The (100) face of VS2 (P4_2/mnm) (11.3 Å film) was studied in GGA-PBE, where its electron work function equals 5.70 eV. Substitutional Pb on the Sb site (site 2 of 2) in a sheet of Sb4S3Te3 (1 in 8) was studied in GGA-PBE (remark: doubtful), where its electron work function equals 5.45 eV. Within GGA-PBE, the (110) face of Ta3MoCo2 (Fmm2) (6.4 Å film) is found to have an electron work function of 4.39 eV. Within GGA-PBEsol, neutral antisite Sb on the Te sublattice (site 2 of 6) in a sheet of BiSb3Te6 (20-atom cell) (remark: doubtful) is found to have an electron work function of 4.98 eV. Within GGA-PBE, a 2D form of Fe2SSe (P4mm) (3 layers) (remark: doubtful) is found to have an electron work function of 4.32 eV. Within r²SCAN, the (100) surface of Ni2GeSi (P21) (13.7 Å film) is found to have an electron work function of 4.68 eV. The (11-20) face of Pb5S4Se (R-3m) (6.3 Å film) was studied in DFT-LDA, where its electron work function equals 4.37 eV. Within r²SCAN, the (10-10) face of MoAl5 (P6_322) (4.2 Å film) is found to have an electron work function of 4.42 eV. A 2D form of TiSnS2Se2 (C2/m) (2 layers) was studied in PBE+rVV10L, where its electron work function equals 5.91 eV. Within rev-vdW-DF2, the (110) face of Hf3CN2 (I4/mmm) (4.6 Å film) is found to have an electron work function of 2.90 eV. The (100) surface of TaWN2 (Imm2) (4.3 Å film) was studied in r²SCAN, where its electron work function equals 4.05 eV. Within DFT-LDA, the (100) face of TaVN2 (Imm2) (8.5 Å film) is found to have an electron work function of 4.53 eV. Within r²SCAN, the (101) face of SrCo2As2 (I4/mmm) (3.7 Å film) is found to have an electron work function of 4.48 eV. A sheet of MoTe2 (P21/m) (1 layer) was studied in PBE+D3(BJ), where its electron work function equals 4.41 eV. Experimentally, MoTe2 (1T' (monoclinic), P21/m) has a work function of 4.5 eV (film, UPS). Within GGA-PBE, the (010) face of beta-ZrSi (19.9 Å film) is found to have an electron work function of 3.22 eV. Within GGA-PBEsol, the (100) face of RuNi3 (Pmmn) (8.2 Å film) is found to have an electron work function of 5.24 eV.